DFT results

Lu4 Pb1 Rb1 Te4 in R-3m by DFT-r2SCAN → bulk elastic modulus 45 GPa
C1 Ga1 Mn3 in R-3m by DFT-PBE → average volume per atom 11.2 Å^3/atom [lab value: C1 Ga1 Mn3 (Pm-3m): volume 11.83 Å³/atom (diffraction)]
Cl6 Mn2 Ni1 in Pnnm by r²SCAN+U+rVV10 → computed smallest direct gap 2.58 eV
AlF3 in Cmmm by DFT-r2SCAN → shear modulus G 49.1 GPa, E 124 GPa
bismuth telluride bromide in P3m1 by r²SCAN+rVV10 → magnetic moment per atom 0.00 μ_B/atom
Al1 Co3 in Fm-3m by DFT-r2SCAN → ρ 7.48 g cm⁻³, energy relative to competing phases 43 meV per atom, cohesive energy E_c 4.67 eV per atom, D(E_F) 0.71 per eV per atom
Ba1 Bi2 F8 in P1 by DFT-PBE → computed smallest direct gap 4.97 eV
N2 S3 Sc4 in C2/m, compare: mixture by DFT-PBEsol → PBEsol equilibrium volume 16.94 Å^3/atom, formation energy calculated with the PBEsol functional -1.968 eV per atom
Cs1 La1 O7 Ru2 in P4/mmm by DFT-r2SCAN → magnetic moment per atom 0.00 μ_B/atom
Ba2CoO4 in C2/m by DFT-r2SCAN → average volume per atom 17.1 Å^3/atom [lab value: Ba2CoO4 (P21/c): volume 16.64 Å³/atom (293 K, diffraction)]
nitrogen dioxide in P21/m by r²SCAN+D4 → magnetic moment per atom 0.00 μ_B/atom
B2 Cr1 O6 Y1 in R-3 by r²SCAN+U (remark: the magnetic order is undecided) → largest site-resolved magnetic moment 2.48 Bohr magnetons, magnetization 0.34 T, energy change from FM to the most stable non-FM ordering 0.0 meV per magnetic atom
F1 O3 V2 in P21 by r²SCAN+U → magnetic moment per atom 0.50 μ_B/atom
gadolinium borate in Pnma by DFT-r2SCAN → shear modulus G 56 GPa, E 148 GPa
LaCoPO in P4/nmm, double counting: fixed, kelvin: 600 by PBEsol+DMFT at 600 K with a fixed double counting, paramagnetic → energy gap from paramagnetic DMFT 0.0 eV, m*/m_DFT from DMFT 1.5, Sommerfeld parameter γ per f.u. in dynamical mean-field theory (DMFT) 7.5 mJ/(mol K²), largest dynamically screened local magnetic moment along a single axis in the paramagnetic phase (DMFT) 0.3 Bohr magnetons, largest unscreened (instantaneous) local moment along one axis within DMFT 1.41 Bohr magnetons [lab value: LaCoPO (P4/nmm): band gap 0 eV (metallic, no gap)]
Ag3 I1 Te1 in R3 by DFT-r2SCAN → average volume per atom 27.0 Å^3/atom